First-principles data

compound, space group, theory, result, measured
Y3Cu2Zn2P5, R3m, DFT (r2SCAN), calculated energy gap 0.00 eV, -
cesium manganese fluoride (CsMnF₄), #123, r²SCAN+U, maximum on-site magnetic moment 3.26 μ_B; μ_0M 0.00 T; energetic preference for ferromagnetism over the lowest-lying alternative ordering -6 meV per magnetic atom, "CsMnF4 (P4/n): ordered moment 4 μB (for Mn, 2.2 K, neutron powder diffraction)"
lithium manganese vanadium fluoride (LiMnVF₆), #150, r²SCAN+U, maximum on-site magnetic moment 4.25 μ_B; μ_0M 0.34 T; energetic preference for ferromagnetism over the lowest-lying alternative ordering -5 meV per magnetic atom, -
indium aluminum antimonide (InAlSb₂), #115, DFT (r2SCAN), mass per unit volume 4.98 g/cm^3; ΔE vs. competing phases 9 meV/atom; cohesive energy (E_coh) 3.02 eV/atom, -
SrCa3S4, C2/m, HSEsol, magnetic moment 0.00 μB per atom, -
cesium sulfate (Cs₂SO₄), #164, DFT (PBE), volume per atom 22.5 Å^3/atom, Cs2SO4 (Pnma): volume 20.00 Å³/atom (diffraction)
vacancy-ordered double perovskite potassium hexachlorotitanate, -, r²SCAN+rVV10, volume per atom 25.1 Å^3/atom, volume 26.08 Å³/atom (diffraction)
GaGe₂IBr₆, #2, r²SCAN+D4, mass per unit volume 4.05 g/cm^3; ΔE vs. competing phases 13 meV/atom, -
FeSeS, #31, DFT (r2SCAN), formation energy per atom -0.39 eV/atom, -
NiMoO₅P, #15, r²SCAN+U, magnetic moment 0.00 μB per atom, -
Pb₂O₄Te, #12, DFT (r2SCAN), mass per unit volume 7.21 g/cm^3; ΔE vs. competing phases 47 meV/atom; cohesive energy (E_coh) 3.94 eV/atom, -
Bi₃Tl₂O₄Br₃, #123, r²SCAN+rVV10, incompressibility 51 GPa, -